Calculated properties

* Zn8Te7Se in F-43m: r²SCAN+rVV10 density 5.66 g/cm³, energy above competing phases 12 meV/atom, cohesive energy 2.67 eV/atom
* FeHf<sub>8</sub>Sb<sub>5</sub>Ti<sub>2</sub> in I422, no. 97: r2SCAN shear modulus 65 GPa, Young's modulus 167 GPa
* GdLuO3 in Pnma: an estimate of Ce³⁺'s light (r²SCAN+U ΔSCF and a learned potential's force constants, scaled to measurement) estimated energy of Ce³⁺'s 5d-4f emission 3.29 eV
* AsInSe in Pnma, no. 62: r²SCAN+rVV10 density 5.55 g/cm³, energy above competing phases 42 meV/atom, cohesive energy 3.21 eV/atom
* USn3 in Pm-3m, (111) surface: r2SCAN (remark: on (111), O next to U, H to Sn) energy of H2O's fragments side by side in r2SCAN -0.69 eV
* SmMgIn in P-62m, (30-31) surface: r2SCAN surface energy 1.17 J/m²
* AlC<sub>4</sub>Sc<sub>3</sub> (112) surface in Immm, no. 71: the study of adsorption in HSE06+D4 (starting from r²SCAN's structures) adsorption energy of O by HSE06+D4 -2.63 eV
* CoCuHf<sub>2</sub>Sn<sub>2</sub> in P-4m2, no. 115: r2SCAN density 10.44 g/cm³, energy above competing phases -68 meV/atom, cohesive energy 5.09 eV/atom
* Ca<sub>3</sub>O<sub>6</sub>W in R-3, no. 148: r²SCAN+rVV10 electrons' distance to the next band at their edge 0.23 eV, holes' least distance to the next band, among the states near their edge 0.01 eV, hole mass in the lightest direction 4.66 mₑ, hole mass in the heaviest direction 6.47 mₑ, distance from the holes' edge to the other spin's 0.00 eV, holes' distance to the next band at their edge 0.15 eV
* O<sub>48</sub>RuSi<sub>16</sub>W<sub>7</sub> in C2, no. 5: HSE06 volume 11.3 Å³ per atom
* MnO<sub>4</sub>V in Imma, no. 74, neutral v<sub>Mn</sub> defect: r²SCAN+U change of the net moment by a vacancy 1 μB
* ordered ZnGe<sub>0.5</sub>Si<sub>0.5</sub>N<sub>2</sub> in P2<sub>1</sub>, no. 4: HSE06 theoretical least direct gap 4.20 eV, theoretical band gap with spin-orbit coupling 4.20 eV
* AlTiZr (11-20) surface in P6<sub>3</sub>/mmc, no. 194: r2SCAN work function 4.30 eV
* RuGa15Bi8P8 in C2, (201) surface: r²SCAN+rVV10 surface energy 0.72 J/m²
* YCo3Ni2 in P6/mmm, (10-10) surface: r2SCAN (remark: on the YCo side of (10−10), next to Co and Y) energy of CH4's fragments side by side in r2SCAN -0.87 eV
* HfTi2O6 in C2/m, (001) surface: r²SCAN+rVV10 surface energy 1.24 J/m²
* Ga<sub>4</sub>Li<sub>5</sub> in P-3m1, no. 164: r2SCAN shear modulus 43 GPa, Young's modulus 98 GPa
* B<sub>16</sub>CrSc<sub>7</sub> in P6/mmm, no. 191: PBEsol bulk modulus 210 GPa
* N<sub>6</sub>S<sub>5</sub> in C2/c, no. 15: r²SCAN+rVV10 net moment 0.00 μB per atom
* BaCd<sub>8</sub>Hg<sub>3</sub>S<sub>12</sub> in P1, no. 1: HSEsol energy of formation -0.72 eV per atom
* GaLaTe<sub>2</sub> (011) surface in P2<sub>1</sub>/m, no. 11: r²SCAN+rVV10 ionization potential 4.80 eV
* AlF<sub>3</sub> in Cmcm, no. 63: r2SCAN mean linear thermal expansion at 300 K in the full quasi-harmonic approximation by r2SCAN 11.0 10⁻⁶/K, share of the positive part of the expansion at 300 K that modes with a negative Grüneisen parameter cancel, by r2SCAN 2 %
* B<sub>6</sub>Fe<sub>2</sub>Y (121) surface in Immm, no. 71, treated as non-magnetic: r2SCAN surface energy 2.14 J/m²
* BiS<sub>6</sub>Sb<sub>3</sub> in P2<sub>1</sub>/m, no. 11: HSE06+D3 volume 23.4 Å³ per atom